Simulation summary

Within HSE, wurtzite-derived beryllium silicon nitride (remark: without LO-TO splitting) is found to have a top zone-centre optical mode of 964 cm^-1.
Within PET-OMat-S+D3(BJ) (machine-learned potential), orthorhombic GaAl3N3P (Amm2) is found to have a Debye temperature (elastic) of 661.3 K.
Within PET-OMat-S (machine-learned potential), orthorhombic Co4Al3Ge (Pmmm) is found to have a bulk modulus B_0 of 170 GPa.
Within r²SCAN, Zn3Al (R-3m) is found to have a basal-plane resistivity due to electron-phonon scattering at 300 K of 5.223 μΩ-cm, a c-axis electron-phonon resistivity at 300 K of 6.156 μΩ-cm, a dimensionless electron–phonon coupling λ_el-ph of 0.471 and an electronic mean free path ℓ at 300 K of 13.83 nm.
monoclinic ordered Sr0.25Ca0.75Sb2 (Cm) was studied in r²SCAN, where its longitudinal sound velocity v_l (polycrystalline) equals 3.421 km s⁻¹, its v_t (polycrystal) equals 1.965 km s⁻¹ and its Debye temperature (elastic) equals 208.5 K.
Experiment gives AlP (F-43m) a smallest direct gap of 3.55 eV (300 K). Within r²SCAN, zincblende aluminum monophosphide (F-43m) is found to have a computed lowest direct band-gap energy E_dir of 3.906 eV.
cubic Cs2NaIrCl6 (Fm-3m) (-0.8% axial strain in the [110] direction) was studied in r²SCAN, where its static relative permittivity equals 6.
tetragonal Cs4TlCl5 (I4) was studied in GGA-PBEsol, where its elastic stiffness constant C33 equals 30.09 GPa, its elastic stiffness constant C44 equals 3.53 GPa, its Poisson's ratio from the Hill-averaged bulk and shear moduli equals 0.308, its longitudinal sound velocity v_l (polycrystalline) equals 2.456 km s⁻¹, its v_t (polycrystal) equals 1.294 km s⁻¹ and its Debye temperature (elastic) equals 126.8 K.
In the lab, Cu2ZnSnS4 (I-4) shows a volume of 20.02 Å³/atom (293 K, diffraction). stannite copper zinc tin sulphide was studied in GGA-PBEsol, where its atomic volume equals 19 Å³/atom.
BaSrAuGa (R3m) was studied in HSE, where its atomic volume equals 39 Å³/atom.
trigonal bismuth oxysulphide (P-3m1) (under biaxial strain of +2% in the (0001) plane, other dimensions fixed) was studied in AM05 (remark: without LO-TO splitting), where its top zone-centre optical mode equals 377 cm^-1.
trigonal LiCaScF6 (P3) was studied in r²SCAN (remark: doubtful), where its CBM effective mass equals 4.42 m0.
Within HSE, monoclinic Ag2In2Te3Se (C2) is found to have a harmonic average of the effective mass of holes over crystal directions of 0.206 m0 and an alloy formation enthalpy from the I-42d parent compounds AgInTe2 and AgInSe2 of 6.643 meV/atom.
Within GGA-PBEsol, cubic NbMo (Fd-3m) (using the VMo cell parameters) is found to have an electron-phonon resistivity at 300 K of 3 μΩ-cm.
Within MS-B86bl, SrPbAlNbO6 (F-43m) (remark: doubtful: the cell and its end members may not have kept one structure) is found to have an alloy formation enthalpy from the Fm-3m parent compounds Sr2AlNbO6 and Pb2AlNbO6 of -1.752 meV/atom.
Within HISS, hexagonal NbTiSi (P-62m) is found to have an atomic volume of 16 Å³/atom.
Within DFT-LDA, K3TlIn2I6 (Cm) (remark: doubtful: it includes the strain energy of another functional's geometry) is found to have an alloy formation enthalpy from the R3m parent compounds KTlI2 and KInI2 of -0.005 meV/atom.
Within GGA-PBEsol, trigonal InGa2Al3P6 (P3m1) is found to have a formation energy of -0.4 eV atom⁻¹.
Within B1WC, tetragonal RbNaMg2As2 (P4mm) is found to have a computed VBM–CBM gap of 1.6 eV.
Rb2Li2ZnCdSe4 (C222) was studied in HSE, where its computed lowest direct band-gap energy E_dir equals 2.708 eV.
Within r2SCAN+SOC, Lu4PAsBi2 (P2/m) is found to have an atomic volume of 25 Å³/atom.
SrZnO2 (Pnma) was studied in r²SCAN, where its orientation-averaged phonon thermal conductivity at 300 K equals 5.016 W m⁻¹ K⁻¹ and its direction-averaged lattice contribution to the thermal conductivity at 300 K with every element isotopically pure equals 5.062 W m⁻¹ K⁻¹.
Hf4GaP (I422) was studied in GGA-PBEsol, where its elastic stiffness constant C33 equals 275.2 GPa, its elastic stiffness constant C44 equals 115.9 GPa, its Drude ħω_p (rms average over x, y and z) equals 3.404 eV, its in-plane Drude plasma frequency equals 2.808 eV, its c-axis Drude plasma frequency equals 4.359 eV and its ρ × λ (directional average) equals 18.87 10⁻¹⁶ Ω m².
When unstrained MnP4 (monoclinic 8-layer (8L), C2/c) is measured, the band gap is 0.28 eV (single crystal, thermal gap, twice the resistivity activation energy, resistivity vs temperature). Within DD-RSH-CAM, 2-manganese tetraphosphide ((010) plane strained biaxially by +1%) (remark: doubtful: the k-points may have missed a band edge, or a crossing of bands) is found to have a computed VBM–CBM gap of 1.9 eV.
tetragonal LaTi2Ge4 (I4/mmm) was studied in SOGGA, where its atomic volume equals 18 Å³/atom.
Sr4O2IBr3 (Cm) was studied in r²SCAN, where its avg. distance from I to its 10 NNs equals 3.596 Å and its avg. distance from Br to its 10 NNs equals 3.553 Å.
Within DFT-LDA, tetragonal Cd4SnSe5 (I4/mmm) is found to have a formation energy of -0.5 eV atom⁻¹.
Within GGA-PBEsol, monoclinic zirconium(IV) selenide (C2/m) (using the ZrS2 cell parameters) is found to have an electronic DOS in a window of about ±0.2 eV centered on the Fermi energy of 0.144 states/eV per atom.
L12 VNi3 (Pm-3m) was studied in HSE, where its electronic DOS in a window of about ±0.4 eV centered on the Fermi energy equals 0.538 states/eV per atom, its spin polarization near the Fermi level equals 82.71 % and its highest spin magnetic moment among all atomic sites equals 1.540 μ_B.
NaLiTe (F-43m) was studied in HSE (remark: doubtful: it includes the strain energy of another functional's geometry), where its alloy formation enthalpy from the Fm-3m parent compounds Li2Te and Na2Te equals 50.22 meV/atom.
Within r²SCAN, tetragonal MnGaAl2 (I4/mmm) is found to have an electronic DOS in a window of about ±0.2 eV centered on the Fermi energy of 0.388 states/eV per atom, a ⟨v_F⟩ of 4.797 10⁵ m/s, a spin polarization near the Fermi level of 1.57 % and a highest spin magnetic moment among all atomic sites of 2.878 μ_B.
Within HSE03, orthorhombic Y2AgGe (Amm2) (remark: without LO-TO splitting) is found to have a top zone-centre optical mode of 180 cm^-1.